First-principles data

According to rigid-ion Morse (force field), BaSrZrSnO6 [P4mm] (1 + 1 superlattice) has a bulk modulus B of 167 GPa.

According to PET-MAD-S 1.6+D3(BJ) (machine-learned potential), Sb$_2$STeI$_2$ [No. 31] has a bulk modulus B of 20 GPa.

According to PBEsol, FeW [No. 221] ((1,1) superlattice) has a bulk modulus B of 275 GPa.

At the PET-OMAD-S (machine-learned potential) level, Hf$_5$Ti$_5$Nb$_2$ [No. 7] ((2,2) superlattice) shows a bulk modulus B of 98 GPa.

At the PET-OMat-S (machine-learned potential) level, Mo$_6$SiGe [No. 200] ((1,1) superlattice) shows a bulk modulus B of 234 GPa.

At the PET-OMat-S (machine-learned potential) level, SnGePAs [No. 8] shows a bulk modulus B of 52 GPa.

At the SevenNet-0 (machine-learned potential) level, MnFe$_2$Ni [No. 47] shows a bulk modulus B of 149 GPa.

At the SevenNet-l3i5 (machine-learned potential) level, Mg$_2$SnGeO$_6$ [No. 8] ((1,1) superlattice) shows a bulk modulus B of 106 GPa.

According to PET-MAD-S 1.6 (machine-learned potential), Hf$_3$ZrSiCN$_2$ [No. 1] ((2,2) superlattice) has a bulk modulus B of 162 GPa.

At the PBEsol level, IrPd [Pmmm] (3 + 3 superlattice) shows a bulk modulus B of 285 GPa.

At the PBEsol level, SrH$_2$ [No. 225] shows a bulk modulus B of 38 GPa. When SrH2 (P63/mmc) is measured, the bulk modulus is 42.4 GPa (extrapolated to zero pressure from above about 7 GPa, at room temperature, by x-ray diffraction under compression, on a powder).

At the PET-OMAD-S (machine-learned potential) level, Ga$_2$AlInAs$_2$Sb$_2$ [No. 6] ((1,1) superlattice) shows a bulk modulus B of 54 GPa.

According to PBE, Zn4TeSeS2 [P-4m2] (1 + 1 superlattice) has a bulk modulus B of 58 GPa.

According to PET-OMat-S (machine-learned potential), Cs$_2$Pb$_2$Br$_3$Cl$_3$ [No. 166] ((1,1) superlattice) has a bulk modulus B of 20 GPa.

According to PET-OMAD-S (machine-learned potential), TaNbSb4 [P2/c] (2 + 2 superlattice) has a bulk modulus B of 105 GPa.

According to MACE-MPA-0 (machine-learned potential), NiAuMgZn [No. 123] ((1,1) superlattice) has a bulk modulus B of 87 GPa.